Crystal & Symmetry & System & Functional & Remark & V/N [Å³/atom] & expt. \\
\hline
MoNi$_4$ & I4/m & under biaxial strain of -1.5% in the (001) plane & LDA & - & 10.8 & unstrained MoNi4 (I4/m): volume 11.66 Å³/atom (diffraction) \\
zinc-blende cadmium selenide & F$\bar{4}$3m & - & PET-OMat-S (machine-learned potential) & - & 29.9 & CdSe (P63mc): volume 28.05 Å³/atom (diffraction) \\
Mg$_2$Zn$_3$Se$_5$ & R3m & - & PBEsol & - & 23.8 & - \\
strontium pyroantimonate weberite & - & - & MACE-MPA-0 (machine-learned potential) & - & 14.1 & - \\
RbCsSc$_2$S$_4$ & P$\bar{6}$m2 & - & LDA & - & 23.3 & - \\
NiRhF6 & R-3 & - & CHGNet 0.3.0 (machine-learned potential) & - & 12.7 & - \\
GaAl$_3$N$_4$ & P3m1 & [0001] axis strained uniaxially by +0.75% & CHGNet 0.3.0 (machine-learned potential) & - & 10.9 & - \\
Cu$_2$MnTiS$_2$Se$_2$ & Fmm2 & - & r2SCAN & not the ground state & 20.8 & - \\
Ca3AuN & Pm-3m & +1.2% uniaxial strain along [001] & MS-PBEl & - & 23.3 & unstrained Ca3AuN (Pm-3m): volume 22.42 Å³/atom (diffraction) \\
RhNiMg$_2$ & P4/mmm & - & OFR2 & - & 14.0 & - \\
NbO (niobium monoxide) & P$\bar{6}$m2 & - & OFR2 & - & 11.0 & NbO (Pm-3m): volume 12.44 Å³/atom (diffraction) \\
In$_3$Al$_2$PSb$_4$ & R3m & - & optB88-vdW & - & 32.2 & - \\
Sc$_3$Li$_2$Zn & P4/mmm & - & HSE06 & - & 20.4 & - \\
cubic perovskite BaRuO3 & Pm-3m & - & SevenNet-0 (machine-learned potential) & - & 13.5 & BaRuO3 (R-3m): volume 13.78 Å³/atom (diffraction) \\
MgZnS$_2$ & P3m1 & [1$\bar{1}$00] axis strained uniaxially by +3% & PET-MAD-S 1.6 (machine-learned potential) & - & 21.4 & - \\
CaGa$_2$SiP$_4$ & I$\bar{4}$2m & - & OFR2 & - & 21.8 & - \\